Benchmark for CuPO3F·2H2O (P21/c)

Volume
- calculated, r2SCAN+U+rVV10: 10.01 Å³/atom
- calculated, r2SCAN+rVV10: 9.99 Å³/atom
- measured: 10.51 Å³/atom (293 K, diffraction)